Computed values

At the PET-OMAD-S (machine-learned potential) level, Ag₂La₂SSe₅Sr₂ (C2/m) shows a Hill shear modulus of 17.35 GPa, an E_VRH of 45.32 GPa, an ω_max(Γ) of the simulation cell of 236.4 1/cm, an E_mix (ref. SrLaAgSe₃ and SrLaAgS₃, both C2/m) of 6.886 meV per atom, an isotropic Poisson ratio (VRH) of 0.306 and a polycrystalline longitudinal elastic wave velocity vl of 3.309 km s⁻¹.

At the PBEsol+DMFT level, B19 PtTi (Pmma) (+4.5% [001] uniaxial strain) shows a maximum dynamically screened moment of a d shell in the paramagnetic state of 0.195 μB, a largest instantaneous d-shell magnetic moment of 1.616 μB and a quasi-particle mass in units of the bare band mass of 1.197.

At the DFT (PBEsol) level, La2SSe2 (Immm) shows a compression modulus of 45 GPa.

At the DFT (r2SCAN) level, AlBa₄GaIn₂O₁₀ (Imm2) shows a compression modulus of 112 GPa.

According to DFT (PBEsol), AcAs₄K₂LaLi₄ (C2/m) has a mh* (harmonic average over directions) of 0.347 m_e, a Hill shear modulus of 25.73 GPa, an E_VRH of 60.26 GPa, an ω_max(Γ) of the simulation cell of 388.2 1/cm, an E_mix (ref. KLi₂AcAs₂ and KLi₂LaAs₂, both P3̄m1) of 3.185 meV per atom and an isotropic Poisson ratio (VRH) of 0.171.

At the PET-OMAD-S (machine-learned potential) level, B₄NPSb₂ (R3m) shows a cell volume per atom of 13.3 Å^3/atom.

At the DFT (LDA) level, HgPb₃Sn₂Te₆ (Amm2) shows a near-Fermi-level density of states (DOS, window half-width ≈ 0.4 eV) of 0.308 states/eV per atom.

According to DFT (r2SCAN), chalcopyrite BCuSe₂ (-4.5% biaxial strain in (100), no Poisson relaxation) has a lowest zone-center optical phonon frequency (negative if imaginary) of 65.28 1/cm.

At the AM05 level, As₂Rh₂Sr (I4/mmm) (+1.2% [001] uniaxial strain) shows a cell volume per atom of 19.4 Å^3/atom.

According to PET-MAD-S 1.6 (machine-learned potential), CN₃V₂W₂ (Pm) has a formation energy from the elements of -0.50 eV per atom.

At the TASK level, GeSi₂Sn (Fmm2) (pressure: 2 GPa) shows a calculated bandgap energy of 0.45 eV.

At the hybrid DFT (HSE06) level, AgBaO₄ (P1̄) shows a cell volume per atom of 16.0 Å^3/atom.

According to DFT (PBEsol), Al₅Cu₄Pt (P4/mmm) (remark: without LO-TO splitting) has a highest optical phonon frequency at Γ of 353 1/cm.

At the PET-OMAD-S (machine-learned potential) level, Ga₂SbSe (C2/m) shows a cell volume per atom of 21.6 Å^3/atom.

At the HSE12s level, AgCu (Pm3̄m) (constrained to the PdCu lattice) (remark: doubtful) shows an average band velocity magnitude at EF of 15.49 10⁵ m/s.

At the hybrid DFT (HSE06) level, Mg₂STe (P3m1) (+1.5% equibiaxial strain in (0001)) (remark: without LO-TO splitting) shows a highest optical phonon frequency at Γ of 343 1/cm.

At the DFT (r2SCAN) level, N₄WZn₃ (I4̄2m) (-3% equibiaxial strain in (100)) shows a cell volume per atom of 11.9 Å^3/atom.

According to HSE03, AuNa₄P₂Rb (R3̄m) has a calculated bandgap energy of 0.99 eV.

At the DFT (PBEsol) level, SSc₄ (R3̄m) (remark: without LO-TO splitting) shows a highest optical phonon frequency at Γ of 361 1/cm.

According to HISS, LaPd4Zn (Cmmm) has a near-Fermi-level density of states (DOS, window half-width ≈ 0.2 eV) of 0.266 states/eV per atom, a Hill shear modulus of 41.38 GPa, an E_VRH of 111.5 GPa, an isotropic Poisson ratio (VRH) of 0.348, a polycrystalline longitudinal elastic wave velocity vl of 4.303 km s⁻¹ and a transverse elastic wave velocity in the polycrystal of 2.080 km s⁻¹.

At the hybrid DFT (HSE06) level, L12 Fe₃Pt (remark: doubtful: the run may have ended in a false, metastable or unconverged electronic or spin state) shows a cell volume per atom of 13.5 Å^3/atom. In experiments on Fe3Pt (Pm-3m), the volume is 12.97 Å³/atom (diffraction).

According to DFT (r2SCAN), AgNiTe2 (R-3m) has an a of 3.815 Å, a unit-cell parameter c of 20.67 Å, a D_calc of 8.065 g/cm^3 and an average nearest-neighbour interatomic distance of 2.713 Å.

According to DFT (r2SCAN), MgCdZn2O4 (P3m1) has a formation energy from the elements of -1.79 eV per atom.

At the PET-OMAD-S (machine-learned potential) level, V6WMo (P4/mmm) shows a formation energy from the elements of -0.07 eV per atom.

At the PET-OMAD-S (machine-learned potential) level, YSc3P4 (Pm-3m) shows a Hill shear modulus of 55.74 GPa, an E_VRH of 141.1 GPa, an ω_max(Γ) of the simulation cell of 354.7 1/cm, an E_mix (ref. ScP and YP, both Fm3̄m) of 41.33 meV per atom, an isotropic Poisson ratio (VRH) of 0.266 and a polycrystalline longitudinal elastic wave velocity vl of 6.821 km s⁻¹.

According to DD-RSH-CAM, Br₂IRb (P6₃/mmc) (constrained to the KIBr₂ lattice) has a calculated minimum vertical band gap of 4.582 eV.

According to MACE-MPA-0 (machine-learned potential), HgMg₂S₄Zn (P3m1) has a Hill shear modulus of 20.10 GPa, an E_VRH of 53.86 GPa, a C11 of 83.95 GPa, a C12 of 45.16 GPa, a C13 of 37.99 GPa and a C33 of 94.45 GPa.

At the HSE12 level, MgNi₂P₂ (Fmmm) shows a cell volume per atom of 13.0 Å^3/atom.

According to hybrid DFT (HSE06), S₃Sc₂Y (P3̄m1) has a formation energy from the elements of -2.08 eV per atom.

At the PBEsol+D3(BJ) level, As₄BeGe₂Zn (I4̄) shows a CBM effective mass of 0.20 m_e.

According to AM05, C₂Si₃ (Cm) (remark: doubtful: it includes the strain energy of another functional's geometry) has a formation energy from the elements of 0.45 eV per atom.

At the hybrid DFT (HSE06) level, D022 VNi3 (I4/mmm) (+1.6% uniaxial strain along [001]) shows a near-Fermi-level density of states (DOS, window half-width ≈ 0.2 eV) of 0.366 states/eV per atom, an average band velocity magnitude at EF of 4.490 10⁵ m/s, an energy relative to the unstrained structure of 1.927 meV per atom and a uniaxial stress (+ tensile, − compressive) of 3.699 GPa.